r²SCAN run on Ti3Hf2N5 [Immm, orthorhombic], +1.6% biaxial strain parallel to (001) finished: a-axis length = 3.139 Å, cell length b = 4.442 Å, unit-cell parameter c = 15.26 Å, mass density = 8.909 g/cm^3, avg. NN distance rNN = 2.164 Å, shortest Hf–X distance (X in the first shell) = 2.179 Å
MACE-MPA-0 (machine-learned potential) run on CoNi4Si10 [C2/m] finished: arithmetic mean of the Voigt and Reuss shear moduli = 56.64 GPa, isotropic Young's modulus in the Voigt–Reuss–Hill (VRH) scheme = 153.5 GPa, ν_VRH = 0.355, isotropic aggregate VP = 7.263 km/s, transverse wave speed cT in a polycrystalline solid = 3.444 km/s, ΘD (elastic) = 486.6 K
RPBE run on bismuth antimonate [P-4m2, tetragonal] finished: DOS within ~0.2 eV of EF = 0.247 states/eV per atom
rev-vdW-DF2 run on AlB2-type YB2 [P6/mmm] finished: elastic stiffness c13 = 82.99 GPa, elastic stiffness c33 = 338.6 GPa, elastic stiffness c44 = 165.0 GPa, ν_VRH = 0.149, isotropic aggregate VP = 8.520 km/s, transverse wave speed cT in a polycrystalline solid = 5.472 km/s
GGA-PBE run on tetragonal PTO [P4mm, tetragonal], under uniaxial strain of -1.6% in the [110] direction finished: calculated direct gap Eg,dir = 2.595 eV
GW (G0W0@PBE) run on HfAsI [P3m1], +1% biaxial strain in the (0001) plane finished: calculated bandgap = 1.79 eV
r²SCAN run on W5Mo3 [R32] (remark: doubtful) finished: DOS within ~0.2 eV of EF = 0.402 states/eV per atom
PET-MAD-S 1.6 (machine-learned potential) run on AlTi4N3 MAX phase, +1% biaxial strain parallel to (0001) finished: volume = 11.5 Å³/atom; vs experiment: unstrained AlTi4N3 (P63/mmc): volume = 11.33 Å³/atom (diffraction)
SevenNet-0 (machine-learned potential) run on SnZnLu [Ima2, orthorhombic] (remark: doubtful: it relaxed to a cell whose proportions differ from the given one's by over 8%) finished: ΔHf = -0.44 eV per atom
GGA-PBE run on Zr2CaSrO6 [Imm2, orthorhombic], under an applied pressure of 15 GPa finished: calculated direct gap Eg,dir = 3.836 eV
WC run on NiCoIn [P63/mmc] finished: total magnetic moment per atom = 0.32 Bohr magnetons per atom
GW (G0W0@PBEsol) run on 2H-silicon carbide [P63mc, hexagonal], +1.5% (10-10) biaxial strain, out-of-plane dimension fixed finished: calculated bandgap = 3.06 eV; vs experiment: unstrained SiC (2H, P63mc): band gap = 3.2 eV